formula & symmetry & method & bulk modulus K [GPa] & expt. \\
\hline
zinc-blende AlAs & F-43m & optB88-vdW & 68 & bulk modulus 77.9 GPa (zincblende) \\
AlTi4N3 (aluminum titanium nitride) & #194 & revTPSS & 209 & bulk modulus 185 GPa (sound velocities) \\
B1 RbCl & - & B3LYP & 14 & bulk modulus 16.21 GPa (NaCl structure, 298 K, from single-crystal elastic constants) \\
inverse spinel NiFe2O4 & Imma & GGA-PBEsol & 190 & NiFe2O4 (Fd-3m): bulk modulus 198.2 GPa \\
hcp Zn & #194 & r2SCAN, Reuss's bound, as under hydrostatic pressure & 56 & bulk modulus 69 GPa (polycrystal, wrought, commercial purity) \\
tetragonal zircon BiVO4 & - & GGA-PBE & 108 & BiVO4 (C2/c): bulk modulus 150 GPa \\
periclase (MgO) & - & optB88-vdW & 157 & bulk modulus 163.1 GPa (experimental value quoted from Sinogeikin and Bass) \\
kagome CsTi3Bi5 & - & r2SCAN+rVV10 & 32 & - \\
α-BeH2 & Ibam & PBE0, Reuss's bound, as under hydrostatic pressure & 24 & - \\
alpha-NbO2 & #88 & r2SCAN+rVV10 & 243 & bulk modulus 236 GPa (distorted rutile (alpha), single crystal, ultrasonic measurements) \\
chalcopyrite CdSnAs2 & - & revPBE+D3 & 55 & - \\
L12 Ni3Si & - & OFR2 & 242 & - \\
rock salt EuSe & #225 & revPBE & 39 & bulk modulus 52 GPa (298 K) \\
KAl3(SO4)2(OH)6 & R-3m & PBE, Reuss's bound, as under hydrostatic pressure & 43 & - \\
HgIn2Te4 & I-42m & AM05 & 23 & bulk modulus 29.9 GPa (defect stannite, single crystal, 77 K or room temperature, ultrasonic pulse superposition) \\
CuAs2O4 & #135 & HSE06+D3, Reuss's bound, as under hydrostatic pressure & 37 & - \\